DFT results

Calculations on Ga2SeS (space group R3m, rhombohedral) (+1% uniaxial strain along [1-100]) with r²SCAN+D3(BJ) yield a lattice constant a of 3.694 angstrom, a theoretical density of 4.496 g/cc, a mean NN distance of 2.392 angstrom, a shortest Ga nearest-neighbour distance of 2.354 angstrom, a largest Ga–ligand distance in the first coordination shell of 2.439 angstrom and an average strain perpendicular to the loading direction of -0.230 %. Calculations on MgTiTa (space group P4/nmm, tetragonal) with r²SCAN yield a lattice constant a of 3.292 angstrom, a c-axis lattice parameter of 10.65 angstrom, a theoretical density of 7.282 g/cc and a mean NN distance of 2.880 angstrom. With r²SCAN+D3(BJ), we obtain for HfSn2S6 (space group R-3, rhombohedral) (at 0.5 GPa) a lattice constant a of 6.330 angstrom, a c-axis lattice parameter of 17.66 angstrom, a theoretical density of 4.946 g/cc, a mean NN distance of 2.562 angstrom, a shortest S nearest-neighbour distance of 2.562 angstrom and a largest S–ligand distance in the first coordination shell of 2.566 angstrom. Calculations on Al3N2P (space group Imm2) (+0.8% biaxial strain in the (001) plane) with r²SCAN yield a lattice constant a of 3.349 angstrom, a unit-cell edge length b of 10.16 angstrom, a c-axis lattice parameter of 4.639 angstrom, a theoretical density of 2.944 g/cc, a mean NN distance of 1.974 angstrom and a shortest Al nearest-neighbour distance of 1.908 angstrom. Calculations on CaMn2As2 (space group P-3m1, trigonal) (+1% biaxial strain in the (0001) plane) with r²SCAN (remark: not the ground state) yield a lattice constant a of 4.328 angstrom, a c-axis lattice parameter of 7.024 angstrom, a theoretical density of 4.369 g/cc, a mean NN distance of 2.711 angstrom, a shortest Mn nearest-neighbour distance of 2.621 angstrom and a largest Mn–ligand distance in the first coordination shell of 2.666 angstrom. Experimentally, unstrained CaMn2As2 (P-3m1) has a = 4.239, c = 7.027 Å (X-ray diffraction). Calculations on BaCa2Zn2 (space group Cmmm) with r²SCAN yield a lattice constant a of 4.484 angstrom, a unit-cell edge length b of 16.74 angstrom, a c-axis lattice parameter of 4.471 angstrom, a theoretical density of 3.446 g/cc and a mean NN distance of 2.982 angstrom. With HSE, we obtain for Pb6SSe5 (space group C2/m, monoclinic) (+0.5% biaxial strain in the (100) plane) a lattice constant a of 7.488 angstrom, a unit-cell edge length b of 13.09 angstrom, a c-axis lattice parameter of 7.557 angstrom, a theoretical density of 7.952 g/cc, a mean NN distance of 3.041 angstrom and a shortest Se nearest-neighbour distance of 3.066 angstrom. Calculations on CaPbTi2O6 (space group Pmm2, orthorhombic) with HSE yield a lattice constant a of 3.718 angstrom, a unit-cell edge length b of 7.551 angstrom, a theoretical density of 5.554 g/cc and a mean NN distance of 1.952 angstrom. With r²SCAN, we obtain for Na2MgSnSe4 (space group I-4, tetragonal) a lattice constant a of 6.801 angstrom, a c-axis lattice parameter of 10.18 angstrom, a theoretical density of 3.560 g/cc and a mean NN distance of 2.634 angstrom. Calculations on Nb6PdGa (space group Pm-3, cubic) with r²SCAN yield a lattice constant a of 5.167 angstrom, a theoretical density of 8.831 g/cc and a mean NN distance of 2.634 angstrom. With r²SCAN, we obtain for RbNbCl6 (space group R-3) (at 8 GPa) a lattice constant a of 8.677 angstrom, a c-axis lattice parameter of 8.036 angstrom, a theoretical density of 3.718 g/cc, a mean NN distance of 2.449 angstrom and a mean distance between the rubidium site and the 12 closest atoms of 3.265 angstrom. With r²SCAN, we obtain for HfZr2NbN4 (space group Pmm2, orthorhombic) a lattice constant a of 3.115 angstrom, a unit-cell edge length b of 5.497 angstrom, a c-axis lattice parameter of 5.407 angstrom, a theoretical density of 9.144 g/cc and a mean NN distance of 2.258 angstrom. With r²SCAN, we obtain for Ba2CuNiGe6 (space group Amm2, orthorhombic) (at 2 GPa) a lattice constant a of 6.331 angstrom, a unit-cell edge length b of 6.343 angstrom, a c-axis lattice parameter of 10.06 angstrom, a theoretical density of 6.843 g/cc, a mean NN distance of 2.615 angstrom and a shortest Ge nearest-neighbour distance of 2.400 angstrom. With r²SCAN, we obtain for Ga3Al2Sb5 (space group R3m) a lattice constant a of 4.352 angstrom, a c-axis lattice parameter of 53.22 angstrom, a theoretical density of 4.975 g/cc and a mean NN distance of 2.660 angstrom. With r²SCAN+D3(BJ), we obtain for SiP (silicon phosphide) (space group R-3m, rhombohedral) (at 3 GPa) a lattice constant a of 3.482 angstrom, a c-axis lattice parameter of 21.61 angstrom, a theoretical density of 2.593 g/cc, a mean NN distance of 2.238 angstrom, a shortest P nearest-neighbour distance of 2.238 angstrom and a largest P–ligand distance in the first coordination shell of 2.238 angstrom. In experiments on SiP (Cmc21) at ambient pressure, the density is 2.4 g/cm³ (powder). Calculations on Cs2Ag2TiS4 (space group C222, orthorhombic) with r²SCAN yield a lattice constant a of 6.078 angstrom, a unit-cell edge length b of 13.88 angstrom, a c-axis lattice parameter of 6.045 angstrom, a theoretical density of 4.283 g/cc, a mean NN distance of 2.631 angstrom and an average distance d_avg from Ag to the 4 nearest atoms of 2.562 angstrom.